Computed values

DFT-r2SCAN run on LaZn₄ [Cmcm] finished: ρ(300 K) = 46.0 μΩ cm
DFT-PBEsol run on MnCu₄In [P6₃mc] finished: ρ(300 K) = 18.0 μΩ cm
DFT-r2SCAN run on La₂Rh₄GaGe₃ [P4̄m2] finished: ρ(300 K) = 76.0 μΩ cm
DFT-r2SCAN run on Mg₂Ni₃P [R3̄m] finished: ρ(300 K) = 16.0 μΩ cm
PBEsol + spin-orbit coupling run on Hf₂InC MAX phase [P6₃/mmc] finished: ρ(300 K) = 12.0 μΩ cm; vs experiment: resistivity = 20 μΩ cm (polycrystal, 295 K)
PBEsol + spin-orbit coupling run on A15 W₃Si finished: ρ(300 K) = 16.0 μΩ cm; vs experiment: resistivity = 93 μΩ cm (293 K)
DFT-r2SCAN run on TiW₇ [Im3̄m] finished: ρ(300 K) = 5.6 μΩ cm
DFT-r2SCAN run on NbPd8 [I4/mmm] finished: ρ(300 K) = 8.6 μΩ cm
DFT-r2SCAN run on Ti₂Rh [I4/mmm] finished: ρ(300 K) = 9.8 μΩ cm
DFT-r2SCAN run on ScAg₂Al [Fm3̄m] finished: ρ(300 K) = 18.0 μΩ cm
DFT-r2SCAN run on ScMg₂Rh₃ [P3̄m1] finished: ρ(300 K) = 4.3 μΩ cm
DFT-r2SCAN run on CaNiSi₂ [Cmcm] finished: ρ(300 K) = 19.0 μΩ cm
DFT-r2SCAN run on PrRh3B2 [P6/mmm] finished: ρ(300 K) = 36.0 μΩ cm
DFT-r2SCAN run on SrPt₂Si [P6₂22] finished: ρ(300 K) = 62.0 μΩ cm
DFT-r2SCAN run on HoNi₄B [P6/mmm] finished: ρ(300 K) = 18.0 μΩ cm
DFT-PBEsol run on D019 Fe₃Ge [P6₃/mmc] finished: ρ(300 K) = 19.0 μΩ cm
DFT-r2SCAN run on Heusler LuCu₂In finished: ρ(300 K) = 14.0 μΩ cm
DFT-r2SCAN run on Er3Ni6Ga2 [Im-3m] finished: ρ(300 K) = 88.0 μΩ cm
PBEsol + spin-orbit coupling run on rock-salt HfN [Fm-3m] finished: ρ(300 K) = 11.0 μΩ cm; vs experiment: resistivity = 32 μΩ cm (300 K)
DFT-PBEsol run on L12 CrPt₃ finished: ρ(300 K) = 29.0 μΩ cm
DFT-r2SCAN run on ScCoC₂ [P4/nmm] finished: ρ(300 K) = 11.0 μΩ cm
DFT-r2SCAN run on HoCoC2 [Amm2] finished: ρ(300 K) = 55.0 μΩ cm
DFT-r2SCAN run on full-Heusler YPd₂Sn finished: ρ(300 K) = 100.0 μΩ cm; vs experiment: resistivity = 70.45 μΩ cm (polycrystal, 300 K, ac van der Pauw four-probe)
PBEsol + spin-orbit coupling run on Rh₆Sn₅B₂ [P6̄2m] finished: ρ(300 K) = 21.0 μΩ cm